vdW-DF3-opt2 run on rock-salt rubidium chloride (space group Fm-3m) finished: V/N = 34.9 Å³/atom; vs measured: volume = 35.60 Å³/atom (diffraction)
RPBE run on LiV3O8 (lithium trivanadate) (space group P21/m) finished: V/N = 12.6 Å³/atom; vs measured: volume = 11.48 Å³/atom (diffraction)